DFT results

| compound | symmetry | case | method | remark | result | experiment |
|---|---|---|---|---|---|---|
| Sr$_{2}$HfTiO$_{6}$ | Fm$\bar{3}$m, cubic | +0.8% biaxial strain parallel to (001) | PET-MAD-S 1.6 (machine-learned potential) | - | strain energy 1.918 meV per atom; mean biaxial stress (tension positive) 2.937 GPa | - |
| PbHgSSe | Pmm2 | - | DFT-LDA | - | DOS within ~0.2 eV of E$_{F}$ 0.192 states/eV per atom; Fermi velocity averaged over the Fermi surface 6.437 10⁵ m/s | - |
| Sr$_{2}$NiTeO$_{6}$ | P4/mbm, tetragonal | - | r²SCAN | doubtful: it includes the strain energy of another functional's geometry | configurational energy (I4/m ordering taken as zero) 144.1 meV per atom | - |
| MgO | Fm$\bar{3}$m, cubic | - | GGA-PBE | - | B$_{0}$ 149 GPa | bulk modulus 160 GPa (periclase, single crystal, 298 K, adiabatic) |
| B$_{2}$AsSb | P3m1, trigonal | - | GW (G0W0@PBE) | - | computed E$_{g}$ 1.13 eV | - |
| MgZn$_{2}$O$_{3}$ | I$\bar{4}$m2, tetragonal | +0.5% biaxial strain parallel to (100) | HSE06@PBE | - | computed E$_{g}$ 3.20 eV | MgZn2O3 (alloy, P63mc): band gap 3.99 eV (film, optical transmission) |
| In$_{3}$GaAs$_{4}$ | P3m1, trigonal | - | r²SCAN | doubtful | Hill-averaged shear modulus G$_{H}$ 28.51 GPa; Young's modulus E in the Hill approximation 73.24 GPa; stiffness matrix element C11 96.11 GPa; stiffness matrix element C12 44.58 GPa; stiffness matrix element C13 27.36 GPa; stiffness matrix element C33 118.9 GPa | - |
| Sn2S3Se | P3m1 | on the lattice of W2S3Se | rev-vdW-DF2 | - | DOS within ~0.2 eV of E$_{F}$ 0.478 states/eV per atom | - |
| HfTiC2 | R-3m | -2.25% biaxial strain in the (0001) plane, other dimensions held | r²SCAN | - | avg. NN distance r$_{NN}$ 2.195 Å; minimum first-shell distance around Hf 2.251 Å; longest center-to-vertex distance in the Hf coordination polyhedron 2.251 Å | - |
| Pb$_{2}$ZrSnO$_{6}$ | P4mm, tetragonal | lattice parameters set to Pb$_{2}$ZrTiO$_{6}$ values | GGA-PBE | - | electron band mass 0.35 m₀ | - |
| zinc blende BP | F$\bar{4}$3m, cubic | - | PET-OMat-S (machine-learned potential) | - | atomic volume 11.7 Å^3/atom | volume 11.77 Å³/atom (diffraction) |
| Mo$_{2}$S$_{3}$Se | - | two-dimensional crystal, biaxially strained in plane by -2.4% | HSE06@PBE | doubtful | CBM depth below vacuum 3.79 eV | - |
| antiperovskite Ca$_{3}$SnO | - | +1.5% (001) biaxial strain, out-of-plane dimension fixed | MACE-MPA-0+D3(BJ) (machine-learned potential) | - | lowest ω$_{opt}$(Γ) (< 0 if imaginary) 111.9 cm⁻¹ | - |
| beta-Sn | I4$_{1}$/amd, tetragonal | -1% biaxial strain parallel to (001) | GGA-PBE | - | DOS within ~0.2 eV of E$_{F}$ 0.456 states/eV per atom; Fermi velocity averaged over the Fermi surface 12.97 10⁵ m/s | - |
| TiNbCN | P4/mmm, tetragonal | - | PET-OMat-S (machine-learned potential) | - | lowest ω$_{opt}$(Γ) (< 0 if imaginary) 231.5 cm⁻¹ | - |
| ZrSSe | P$\bar{6}$m2, hexagonal | - | revTPSS | - | computed E$_{g}$ 0.00 eV | ZrSSe (alloy, P-3m1): band gap 1.32 eV (optical absorption) |